compound; symmetry; method; result; observed
Bi₂Ti₃Sb₂O₁₂; No. 146; r²SCAN; "density ρ 6.65 g cm⁻³; energy relative to competing phases 65 meV per atom; cohesion energy 5.28 eV/atom"; -
intermetallic Pd₂Be; No. 139; r²SCAN; theoretical Eg 0.0 eV; -
intermetallic NiPtBe₂; No. 225; r²SCAN; "phonon-limited resistivity at 300 K along the most conductive direction (r2SCAN) 5.94 μΩ cm; ratio of the largest to the smallest principal resistivity calculated with r2SCAN 1; phonon contribution to the resistivity at 77 K (Ziman formula, r2SCAN meta-GGA) 0.68 μΩ cm; temperature coefficient of the phonon-limited resistivity at 300 K 0.42 % per K; r2SCAN Drude scattering time τ at 300 K 18.7 fs; ħω_p (r²SCAN) 6.63 eV"; -
Ca₂WO₂N₂; No. 74; HSE; theoretical Eg 3.5 eV; -
LuPO4; Cmcm; PBEsol, quasi-harmonic to first order; "orientationally averaged linear TEC α at T = 300 K (GGA-PBEsol) 7.8 ppm/°C; average linear thermal expansion coefficient from 300 to 1000 K calculated with PBEsol 9.0 ppm/°C; PBEsol Grüneisen parameter γ at 300 K 1.19; a-axis thermal expansion coefficient at 300 K (PBEsol) 8.4 ppm/°C; PBEsol linear thermal expansion coefficient along the b axis at 300 K 13.4 ppm/°C; αc (300 K, PBEsol) 1.6 ppm/°C"; "LuPO4 (I41/amd): linear thermal expansion coefficient 6 10⁻⁶/K (in the basal plane, 298 to 1273 K, high-temperature powder XRD), linear thermal expansion coefficient 7.2 10⁻⁶/K (along c, 298 to 1273 K, high-temperature powder XRD); LuPO4 (zircon, I41/amd): linear thermal expansion coefficient 6.2 10⁻⁶/K (293 to 1273 K, dilatometer)"
KNaPb₂O₃ (potassium sodium lead oxide); No. 17; HSE06 with spin-orbit coupling; "proportion of conduction band edge spin polarization along one axis, HSE06 hybrid functional 52 %; conduction-band-edge spin splitting calculated with HSE06 137 meV; Eg (HSE06+SOC) 1.64 eV; proportion of spin along one axis at the top of the valence band (HSE06 functional) 42 %; VB-edge spin splitting Δv from HSE06 10 meV; Rashba parameter at the conduction band minimum (HSE06) 1.22 eV Å"; -
SnP₂S₆; No. 5; r²SCAN+rVV10; V/N 25 Å³ per atom; -
TmAg₂SbS₄; No. 3; r²SCAN; V/N 22 Å³ per atom; -